Simulation summary

* K2PdCl4 (P4/mmm): HSEsol computed direct band gap 3.22 eV, crystal density 2.70 g/cm3, ΔE vs. competing phases -68 meV atom⁻¹ [measured: optical gap 1.83 eV (single crystal, 8 K, optical absorption), density 2.7 g/cm³]
* K2LiMnP2 (P-4m2): PBE total magnetic moment per atom 0.7 μB/atom
* Rb2Mn5S6 (Cm): r²SCAN maximum atomic magnetic moment μ_max 3.99 Bohr magnetons, μ_0M_s 0.00 T, E(lowest non-FM order) − E(FM) -348 meV per magnetic atom
* ZrCoGe (P4/nmm): r²SCAN shear modulus μ 70 GPa, Young's modulus 177 GPa
* NiPdPt (Pmmm): PBE crystal density 14.12 g/cm3, ΔE vs. competing phases 43 meV atom⁻¹, cohesive energy Ec 4.69 eV per atom, N(EF) 1.66 per eV per atom
* Hg3Se2Cl2 (I213): PBE computed energy band gap 1.8 eV [measured: band gap 3.2 eV]
* Ba2AuH3 (P-3m1): HSE06 computed direct band gap 2.88 eV, crystal density 5.94 g/cm3, ΔE vs. competing phases 76 meV atom⁻¹
* SmFeC2 (Amm2): r²SCAN enthalpy of formation -0.3 eV per atom
* Lu2Te3 (Fddd): r2SCAN+rVV10 volume per atom 33 Å³ per atom
* CsCrBr3 (P21/c): r2SCAN+rVV10 enthalpy of formation -1.4 eV per atom
* U3CS (P3m1): r²SCAN enthalpy of formation -0.6 eV per atom
* Cs2TlPI6 (Fm-3m): r²SCAN volume per atom 45 Å³ per atom